First-principles data

Al6Ga2Co (No. 189) by SCAN => average volume per atom 15.4 Å3/atom
Al2PAs (No. 26), under uniaxial strain of +1.5% in the [100] direction by r²SCAN (remark: without LO-TO splitting) => highest Γ-point phonon frequency 425 cm⁻¹
K2TeI4 (No. 139) by PBEsol => static dielectric constant κ 8.7
HfBa2O4 (No. 55) by HSE12 => theoretical electronic band gap 4.86 eV
Mg5STe4 (No. 160) by HSE06 => theoretical electronic band gap 2.72 eV
Be2Si (Fm-3m) by PBEsol => E_form 0.23 eV atom⁻¹
MoSrO4 (No. 11) by r²SCAN => E_form -2.69 eV atom⁻¹ [experiment: MoSrO4 (I41/a): formation enthalpy -1548 kJ/mol (powder, 298.15 K, solution calorimetry)]
Ga2CS (No. 122) by r²SCAN => static dielectric constant κ 12.2
AuRb2Cl (No. 225) by PET-OMat-S (machine-learned potential) => incompressibility 13 GPa
β-TeO3, ε_biax = -3% in the (0001) plane by PET-MAD-S 1.6+D3(BJ) (machine-learned potential) => average volume per atom 10.9 Å3/atom [experiment: unstrained TeO3 (R-3c): volume 11.35 Å³/atom (diffraction)]
PbFe6Si (No. 123) by PBEsol+SOC => magnetization M 1.45 Bohr magnetons per atom
B27 TiSi by PBEsol => bulk resistivity at room temperature 19.6 μΩ cm [experiment: resistivity 63 μΩ cm (298 K)]
Ta2Si3C4Ge (I-4m2), -1.5% biaxial strain in the (110) plane by LDA => near-Fermi-level density of states (DOS, window half-width ≈ 0.2 eV) 0.531 states/eV per atom
La4Se3O4 (No. 38), ε_biax = -0.8% in the (010) plane by HISS => theoretical direct band gap 2.312 eV [experiment: unstrained La4Se3O4 (Amm2): optical gap 1.9 eV (roughly, at an unstated temperature, by diffuse reflectance)]
AgPdSrBa (No. 38), ε_biax = -2% in the (001) plane by r²SCAN => average volume per atom 30.7 Å3/atom
Sn3Se2Te (No. 15) by r²SCAN => mean distance between the tin site and the 6 closest atoms 3.072 Å
AlInSi2O7 (C2) by PBE0 => theoretical direct band gap 6.220 eV
SnPd2Sr (No. 12) by r²SCAN => near-Fermi-level density of states (DOS, window half-width ≈ 0.4 eV) 0.516 states/eV per atom, highest phonon frequency at q = 0 for the cell used in the calculation 190.3 cm⁻¹
Zn2GeSiSb4 (I-42m) by PBEsol => average volume per atom 27.6 Å3/atom
Ga3BAs2Sb2 (No. 25) by PET-OMAD-S (machine-learned potential) => incompressibility 65 GPa
Ga3Ca (No. 221) by PBEsol => E_form -0.33 eV atom⁻¹
InNaO2 (No. 122) by HISS (remark: doubtful: it relaxed to a cell whose proportions differ from the given one's by over 8%; without LO-TO splitting) => highest Γ-point phonon frequency 679 cm⁻¹
Sr3PN (No. 8) by PET-OMat-S (machine-learned potential) => modulus of rigidity (Hill average) 11.42 GPa, modulus of elasticity (Hill average) 30.58 GPa, highest phonon frequency at q = 0 for the cell used in the calculation 351.5 cm⁻¹, νH 0.339, longitudinal wave velocity of the polycrystalline aggregate 3.599 km s⁻¹, shear sound speed (polycrystalline) 1.776 km s⁻¹
HfSnO3 (No. 160) by r²SCAN (remark: without LO-TO splitting) => highest Γ-point phonon frequency 598 cm⁻¹